DFT results

We ran HSE06+D3 on LaHAt2 (space group R3m) (constrained to the LaFAt2 lattice) and found that its bulk modulus B$_{0}$ is 13 GPa. We ran GGA-PBEsol on KTP-type TiRbPO$_{5}$ and found that its maximum first-shell bond length around phosphorus is 1.558 Å. When PrCsS$_{2}$ (space group R-3m, #166) is calculated with PBEsol+SOC, the calculated electronic band gap is 0.00 eV. We ran r²SCAN on bcc elemental iron (moments aligned in the same direction) and found that its magnetic moment per atom is 2.64 Bohr magnetons per atom. As measured, Fe (bcc, Im-3m) has a saturation moment per atom of 2.2 μB. We ran vdW-DF-cx on Sc$_{2}$YAs$_{3}$ (space group I4/mmm, #139) and found that its average volume per atom is 21.5 Å^3/atom. We ran HSE on Al$_{4}$Ga$_{4}$P$_{5}$As$_{3}$ (space group Pmm2, #25) (at 8 gigapascals) and found that its strong-absorption onset (α = 10 μm⁻¹) is 3.677 eV, its optical reflectance for 589 nm light is 26.36 %, its optical constant n at 589 nm is 3.111, its extinction coefficient κ (λ = 589 nm) is 0.002 and its optical constant n at 193 nm is 2.134. When CuCdHgGaTe4 (space group I-4) is calculated with mBJ, the calculated minimum vertical band gap is 0.831 eV. When In$_{2}$Sr$_{2}$Se$_{5}$ (space group Ima2, #46) is calculated with r²SCAN, the electron effective mass is 0.28 m0.